crystal & space group & system & method & theoretical minimum vertical band gap [eV] & measured \\
\hline
NaCl-type SrSe & - & uniaxially strained by +1.5% along [001], zero transverse strain & MS2 & 3.206 & unstrained SrSe (NaCl structure, Fm-3m): smallest direct gap 4.47 eV (2 K, at X) \\
ScCuS$_{2}$ & P3m1, trigonal & +1.6% [0001] uniaxial strain & LDA & 1.419 & unstrained ScCuS2 (P3m1): smallest direct gap 2.3 eV (optical absorption) \\
hexagonal ZnS & - & (0001) plane strained biaxially by +1.5% & GGA-PBEsol & 2.096 & unstrained ZnS (2H, P63mc): band gap 3.91 eV (2 K, gap at Gamma) \\
YAlN2 & P3m1 & -2% biaxial strain in the (0001) plane & rSCAN & 3.066 & - \\
GaBP2 & P-4m2 & +3% biaxial strain in the (001) plane & GGA-PBEsol & 0.677 & - \\
BaMg$_{2}$Sb$_{2}$ & P-3m1, trigonal & under an applied pressure of 1.5 GPa & HSE06@PBE & 2.215 & - \\
SrAs$_{2}$O$_{6}$ & P-31m, trigonal & - & HSE06@PBE & 5.582 & - \\
zinc-blende CdTe & F-43m & +1% biaxial strain in the (001) plane & GW (G0W0 from PBE) & 1.306 & unstrained CdTe (F-43m): band gap 1.45 eV (bulk) \\